Computed values

With DFT-r2SCAN, we obtain for Al2CrHf3C2 in P3m1, No. 156 (at the lattice parameters of Ti3CrAl2C2) a calculated band gap of 0.00 eV. Calculations on Al4ZrTa in F-43m, No. 216 with vdW-DF2 yield a calculated band gap of 0.00 eV. With HSEsol, we obtain for elemental nitrogen in P2_1, No. 4 (P = 4 GPa) a calculated band gap of 8.19 eV. Experiment gives N2 (Pa-3) an optical gap of 8.5 eV (film, 6 K, VUV absorption). Calculations on zircon-type hafnium(IV) silicate with DFT-HSE06 yield a calculated band gap of 7.24 eV. When HfSiO4 (amorphous) is measured, the band gap is 6.0 eV. Calculations on xenon(II) fluoride in I4/mmm, No. 139 (-1.5% strain applied along the [001] axis) with DD-PBE0 yield a calculated band gap of 7.19 eV. With WC, we obtain for InSc2Y2N5 in Imm2, No. 44 a calculated band gap of 0.59 eV. Calculations on C4H10N2S4 in P2_1/c, No. 14 (P = 8 GPa) with vdW-DF-cx yield a calculated band gap of 0.00 eV. Calculations on Al2Ga4N5P in Cm, No. 8 (P = 4 GPa) with DFT-r2SCAN yield a calculated band gap of 0.47 eV.